DFT results

Within r²SCAN+rVV10, Y3InN4 [Pm-3m, cubic] is found to have a mean atomic volume of 14.2 Å³ per atom.
Within MEAM (force field), Fe2Co3 [I4/mmm, tetragonal] is found to have a mean atomic volume of 11.5 Å³ per atom.
hexagonal ZnSe was studied in Stillinger-Weber (force field), where its mean atomic volume equals 22.8 Å³ per atom. When ZnSe (P63mc) is measured, the volume is 22.39 Å³/atom (diffraction).
Within SevenNet-0 (machine-learned potential), Ca2Pt3O8 [R-3m, rhombohedral] is found to have a mean atomic volume of 13.7 Å³ per atom. In experiments on it, the volume is 13.13 Å³/atom (diffraction).
WMoSe2Te2 [Pmn21] was studied in r²SCAN+D3(BJ), where its mean atomic volume equals 23.3 Å³ per atom.
Within PET-MAD-S 1.6 (machine-learned potential), Al2CTe [R3m, rhombohedral] is found to have a mean atomic volume of 19.2 Å³ per atom.
LuVS4 [I41/amd] was studied in PBEsol, where its mean atomic volume equals 22.4 Å³ per atom.
GeC3 [P-4m2, tetragonal] was studied in GFN1-xTB (tight binding), where its mean atomic volume equals 8.6 Å³ per atom.